First-principles data

TiSnS4 (P-3m1), under -1.2% of biaxial strain in the (0001) plane
functional: r²SCANh
calculated widest gap near the Fermi level: 1.042 eV
calculated gap between filled and empty levels: 1.042 eV

TiVSi₄ (titanium vanadium silicide) (F222, no. 22), (110) slab, 4.0 Å thick
functional: DFT (PBEsol)
surface energy: 2.11 J/m2

KSn₂AsBr₂(112̄0) slab (P6̄m2, no. 187), 6.3 Å thick
functional: DFT (r2SCAN)
electron affinity: 4.13 eV

LiZrNbCu (Pmm2), (010) surface, 6.5 Å film
functional: DFT (LDA)
density of states within about 0.2 eV of the Fermi level: 1.037 states/eV per atom

TaWC (tantalum tungsten carbide) (P3m1, no. 156), (112̄0) slab, 7.7 Å thick
functional: DFT (LDA)
remark: doubtful: it includes the strain energy of another functional's geometry
surface energy: 3.95 J/m2

RuIr (R-3m)
functional: DFT (PBE)
remark: doubtful: it includes the strain energy of another functional's geometry
formation energy: 0.01 eV/atom

InTaS₂Se₂(001) slab (P2₁/c, no. 14), 12.7 Å thick
functional: DFT (PBE)
ionization energy: 5.82 eV

Hf3VN4 (Cmmm), C substituting for N (next to 5 Hf and 1 V), 1 in 16
functional: DFT (PBEsol)
lattice constant a: 6.229 Å
lattice constant b: 8.849 Å
lattice constant c: 3.154 Å
mean distance from the doped site to its 6 nearest neighbours: 2.190 Å
change in volume per atom: 0.554 %

Pb₃Si₂GeC₆ (P31m, no. 157)
functional: DFT (PBE)
bulk modulus: 128 GPa

CuIn₂Te₄ (copper indium telluride) (I4̄, no. 82), substitutional zinc impurity at the indium site (site 1 of 2), 1 of 10 replaced
functional: DFT (PBEsol)
remark: doubtful
density of states within about 0.4 eV of the Fermi level: 0.474 states/eV per atom

RuCoNi2Si8 (Cmmm), Ag substituting for Ni, 1 in 4
functional: PET-OMat-S (machine-learned potential)
substitution energy: 2.68 eV

YScN2 (P4/mmm), neutral N interstitial, 32-atom cell, from the pure elements
functional: DFT (r2SCAN)
formation energy: 2.04 eV

Bi₂O₂ClBr (P2₁/m, no. 11), two-dimensional crystal, 1 ML
functional: HSE06@PBE
electron affinity: 4.46 eV

ordered Sn₀.₁Ge₀.₁Si₀.₈ (P1, no. 1)
functional: DFT (PBEsol)
bulk modulus: 84 GPa

InGaAl2PAs3 (Amm2)
functional: WC
calculated widest gap near the Fermi level: 0.478 eV
calculated gap between filled and empty levels: 0.478 eV

In₃AlGa₂N₆ (indium aluminum gallium nitride) (P31m, no. 157), (101̄0) slab, 15.2 Å thick
functional: DFT (PBE)
surface energy: 1.10 J/m2

wurtzite CdTe(112̄0) slab, 14.0 Å thick
functional: revPBE+D3(BJ)
ionization energy: 4.91 eV
experiment: CdTe (F-43m): ionisation energy = 5.7 eV

Ta₂MoN₃ (tantalum molybdenum nitride) (R32, no. 155)
functional: MACE-MPA-0 (machine-learned potential)
shear modulus (Hill average): 143.2 GPa
Young's modulus (Hill average): 382.9 GPa
highest zone-centre vibration of the computed cell: 484.4 cm⁻¹
energy of mixing from MoN and TaN in the P-6m2 structure: 17.85 meV/atom
Poisson's ratio (Hill average): 0.337
longitudinal speed of sound in a polycrystal: 6.680 km/s

In₂GaAlP₄ (indium gallium aluminum phosphide) (R3m, no. 160), neutral phosphorus-on-gallium antisite, supercell of 32 atoms
functional: DFT (PBE)
mean outward shift of the defect site's first shell of neighbours: -0.022 Å
largest shift of a host atom: 0.167 Å

MgScGaO₄ (magnesium scandium gallium oxide) (R3m, no. 160), (112̄0) slab, 8.2 Å thick
functional: RPBE
remark: doubtful: it includes the strain energy of another functional's geometry
surface energy: 0.99 J/m2

InAl₂GaAs₃Sb (Cm, no. 8)
functional: hybrid DFT (HSE06)
remark: doubtful: it includes the strain energy of another functional's geometry
energy of mixing from InGa3As3Sb and InAl3As3Sb in the Cm structure: 9.690 meV/atom

SnSSe (Cm, no. 8), two-dimensional crystal, 2 layers thick
functional: HSE06@PBE
remark: doubtful
electron affinity: 5.16 eV

ordered In₀.₅Al₀.₅N(112̄0) slab (P3m1, no. 156), 6.6 Å thick
functional: HSE06@PBE
calculated band gap: 2.17 eV
experiment: In0.5Al0.5N (alloy, wurtzite, P63mc): optical gap = 2.56 eV (film, sputtered on sapphire, degenerate n-type 10^20-10^21 cm-3, Burstein-Moss shifted)

MgZn₂Te₃ (magnesium zinc telluride) (Imm2, no. 44), (100) slab, 8.7 Å thick
functional: HSE06@PBE
calculated smallest direct gap: 2.869 eV

NaCl-type ErAs
functional: DFT (PBEsol)
remark: not the ground state
lattice constant a: 5.718 Å
density: 8.603 g/cm³
mean distance to the nearest neighbour: 2.859 Å
shortest distance between two atoms: 2.859 Å
experiment: a = 5.732 Å (diffraction)

NiSiAs(110) slab (F4̄3m, no. 216), 3.9 Å thick
functional: DFT (r2SCAN)
remark: doubtful: it includes the strain energy of another functional's geometry
surface energy: 0.72 J/m2

m-GaTe
functional: HSE06@PBE
calculated smallest direct gap: 1.307 eV
experiment: band gap = 1.66 eV (monoclinic layered, photoluminescence)

Si3C (P3m1)
functional: r²SCAN+rVV10
density of states within about 0.4 eV of the Fermi level: 0.171 states/eV per atom

BiAs (bismuth arsenide) (R3m, no. 160), (112̄0) slab, 8.4 Å thick
functional: DFT (PBEsol)
remark: doubtful: this method may have relaxed the cell to another structure than the given one
surface energy: 0.45 J/m2

SnGeSTe(010) slab (Cm, no. 8), 4.2 Å thick
functional: HSE06@PBE
calculated smallest direct gap: 1.925 eV

LaBiI₆ (lanthanum bismuth iodide), neutral vacancy on the bismuth sublattice in a sheet, supercell of 32 atoms
functional: DFT (PBE)
electron affinity: 5.54 eV

zinc-blende ZnSe(110) slab, 11.9 Å thick
functional: HSE06@PBE
electron affinity: 3.60 eV
experiment: electron affinity = 4.12 eV ((110) face, photoemission ionisation energy minus band gap)